Within DFT-PBEsol, Ge3 S2 Se1 in P-3m1, No. 164 is found to have an elastic constant C44 of 73.84 GPa, a Poisson's ratio (Hill average) of 0.202, a longitudinal speed of sound in a polycrystal of 5.250 km/s, a transverse speed of sound in a polycrystal of 3.209 km/s and an elastic Debye temperature of 389.8 K.

Within PET-OMAD-S (machine-learned potential), ordered Ge1.5Si1.5N4 in R3, No. 146 is found to have an elastic constant C44 of 100.8 GPa, a Poisson's ratio (Hill average) of 0.278, a Vickers hardness (empirical estimate) of 17.53 GPa, a longitudinal speed of sound in a polycrystal of 8.957 km/s, a transverse speed of sound in a polycrystal of 4.966 km/s and an elastic Debye temperature of 753.6 K.

Within SevenNet-0 (machine-learned potential), ilmenite-type MgMnO3 (remark: not the ground state) is found to have an elastic constant C44 of 58.46 GPa, a Poisson's ratio (Hill average) of 0.305, a longitudinal speed of sound in a polycrystal of 7.520 km/s, a transverse speed of sound in a polycrystal of 3.980 km/s and an elastic Debye temperature of 612.8 K.

ordered CdSe0.2Te0.8 in R3m, No. 160 was studied in bond-order (force field), where its elastic constant C44 equals 15.43 GPa, its Poisson's ratio (Hill average) equals 0.313, its longitudinal speed of sound in a polycrystal equals 3.247 km/s, its transverse speed of sound in a polycrystal equals 1.694 km/s and its elastic Debye temperature equals 176.5 K.

Within MACE-MPA-0 (machine-learned potential), Ba2AlSbO6 in P4/mmm is found to have an elastic constant C44 of 110.1 GPa, a Poisson's ratio (Hill average) of 0.227, a longitudinal speed of sound in a polycrystal of 6.240 km/s, a transverse speed of sound in a polycrystal of 3.707 km/s and an elastic Debye temperature of 514.9 K.

WSeO6 in P4mm was studied in PET-OMAD-S (machine-learned potential), where its elastic constant C44 equals 38.84 GPa.

Ni1 Pt1 Si1 in F-43m, No. 216 was studied in DFT-PBEsol, where its elastic constant C44 equals 61.68 GPa.

Within PET-OMAD-S (machine-learned potential), InGa3Al2N6 in R3 is found to have an elastic constant C44 of 79.83 GPa, a Poisson's ratio (Hill average) of 0.270, a Vickers hardness (empirical estimate) of 14.32 GPa, a longitudinal speed of sound in a polycrystal of 7.415 km/s, a transverse speed of sound in a polycrystal of 4.162 km/s and an elastic Debye temperature of 607.8 K.

rock-salt ZrC in Fm-3m was studied in DFT-PBE, where its elastic constant C44 equals 152.4 GPa, its Poisson's ratio (Hill average) equals 0.207, its longitudinal speed of sound in a polycrystal equals 8.186 km/s, its transverse speed of sound in a polycrystal equals 4.976 km/s and its elastic Debye temperature equals 695.0 K. Experimentally, it has a C44 of 160 GPa (rock salt (B1)), a Poisson's ratio of 0.196, a longitudinal speed of sound of 8.24 km/s (298 K) and a Debye temperature of 649 K (NaCl type, calorimetric).

Within PET-OMat-S (machine-learned potential), Cl5 K3 Zn1 in I4/mcm, No. 140 is found to have an elastic constant C44 of 9.42 GPa.

Ga1 Lu1 O3 in R-3, No. 148 was studied in SevenNet-0 (machine-learned potential), where its elastic constant C44 equals 67.95 GPa, its Poisson's ratio (Hill average) equals 0.341, its longitudinal speed of sound in a polycrystal equals 5.631 km/s, its transverse speed of sound in a polycrystal equals 2.768 km/s and its elastic Debye temperature equals 406.4 K.

Within MACE-MPA-0+D3(BJ) (machine-learned potential), As2 Se3 Y4 in P-6m2, No. 187 is found to have an elastic constant C44 of 10.48 GPa, a Poisson's ratio (Hill average) of 0.367, a longitudinal speed of sound in a polycrystal of 3.743 km/s, a transverse speed of sound in a polycrystal of 1.715 km/s and an elastic Debye temperature of 191.7 K.

Within DFT-PBEsol, As2 In3 Sb1 in I-4m2, No. 119 is found to have an elastic constant C44 of 30.38 GPa, a Poisson's ratio (Hill average) of 0.301, a Vickers hardness (empirical estimate) of 3.531 GPa, a longitudinal speed of sound in a polycrystal of 3.818 km/s, a transverse speed of sound in a polycrystal of 2.038 km/s and an elastic Debye temperature of 217.5 K.

Within MACE-MPA-0 (machine-learned potential), InGa3Sb4 in P3m1 is found to have an elastic constant C44 of 21.01 GPa.

SnCdF4 in R-3m was studied in SevenNet-0 (machine-learned potential), where its elastic constant C44 equals 27.57 GPa, its Poisson's ratio (Hill average) equals 0.412, its longitudinal speed of sound in a polycrystal equals 4.368 km/s, its transverse speed of sound in a polycrystal equals 1.689 km/s and its elastic Debye temperature equals 230.2 K.

Within r²SCAN+D3(BJ), rock-salt mercury telluride is found to have an elastic constant C44 of 16.99 GPa, a Poisson's ratio (Hill average) of 0.340, a longitudinal speed of sound in a polycrystal of 2.927 km/s, a transverse speed of sound in a polycrystal of 1.441 km/s and an elastic Debye temperature of 159.1 K. In experiments on HgTe (F-43m), the Poisson's ratio is 0.35 (290 K, Hill average from single-crystal stiffnesses), the longitudinal speed of sound is 2.76 km/s (298 K) and the Debye temperature is 138 K.

Pb2 Pt1 in P-3m1, No. 164 (in the PtSb2 lattice) was studied in PBE+D3(BJ), where its elastic constant C44 equals 54.12 GPa.

Within MACE-MPA-0 (machine-learned potential), Pb1 Si4 in I-4m2, No. 119 is found to have an elastic constant C44 of 28.50 GPa.

Within PET-OMAD-S (machine-learned potential), Nb4RuAlC2 in P-3m1 is found to have an elastic constant C44 of 69.82 GPa, a Poisson's ratio (Hill average) of 0.294, a longitudinal speed of sound in a polycrystal of 6.424 km/s, a transverse speed of sound in a polycrystal of 3.468 km/s and an elastic Debye temperature of 479.0 K.

Within DFT (LDA), LiAgS in F-43m is found to have an elastic constant C44 of 25.57 GPa, a Poisson's ratio (Hill average) of 0.345, a longitudinal speed of sound in a polycrystal of 4.526 km/s, a transverse speed of sound in a polycrystal of 2.202 km/s and an elastic Debye temperature of 289.7 K.

Within DFT-PBE, rock-salt YS in Fm-3m is found to have an elastic constant C44 of 21.98 GPa. Measurements on it find a C44 of 30 GPa.

AgLiSe in P4/mmm was studied in DFT-PBEsol, where its elastic constant C44 equals -0.31 GPa.

La1 Na1 O1 S1 in P4/nmm, No. 129 was studied in MACE-MPA-0 (machine-learned potential), where its elastic constant C44 equals 22.17 GPa.

Within PET-MAD-S 1.6 (machine-learned potential), Al1 B1 P2 in P3m1, No. 156 is found to have an elastic constant C44 of 59.74 GPa.

Co1 Fe1 Ge2 Nd1 in I-4m2, No. 119 was studied in SevenNet-l3i5 (machine-learned potential), where its elastic constant C44 equals 56.85 GPa.

Within PET-MAD-S 1.6 (machine-learned potential), Al2 Bi3 Ga1 in P3m1, No. 156 is found to have an elastic constant C44 of 20.35 GPa.

P1 Pb1 S1 Y1 in P4/mmm, No. 123 was studied in MACE-MPA-0 (machine-learned potential), where its elastic constant C44 equals 23.41 GPa, its Poisson's ratio (Hill average) equals 0.283, its longitudinal speed of sound in a polycrystal equals 4.351 km/s, its transverse speed of sound in a polycrystal equals 2.392 km/s and its elastic Debye temperature equals 272.1 K.

Ba1 O2 Zr1 in R3m, No. 160 was studied in SevenNet-0 (machine-learned potential), where its elastic constant C44 equals 25.68 GPa, its Poisson's ratio (Hill average) equals 0.383, its longitudinal speed of sound in a polycrystal equals 4.716 km/s, its transverse speed of sound in a polycrystal equals 2.054 km/s and its elastic Debye temperature equals 250.2 K.

MoCo8Ni in P3m1 was studied in PET-OMat-S (machine-learned potential), where its elastic constant C44 equals 80.45 GPa.

Within SevenNet-l3i5 (machine-learned potential), Ba2 Co1 O6 Ta1 in P4/mmm, No. 123 is found to have an elastic constant C44 of 78.02 GPa, a Poisson's ratio (Hill average) of 0.256, a longitudinal speed of sound in a polycrystal of 5.303 km/s, a transverse speed of sound in a polycrystal of 3.038 km/s and an elastic Debye temperature of 418.8 K.

C1 Nb1 Ta1 in R3m, No. 160 was studied in SevenNet-0 (machine-learned potential), where its elastic constant C44 equals 51.39 GPa, its Poisson's ratio (Hill average) equals 0.371, its longitudinal speed of sound in a polycrystal equals 5.394 km/s, its transverse speed of sound in a polycrystal equals 2.444 km/s and its elastic Debye temperature equals 338.7 K.

Within PET-OMAD-S (machine-learned potential), B2 N1 P1 in P-4m2, No. 115 is found to have an elastic constant C44 of 230.4 GPa.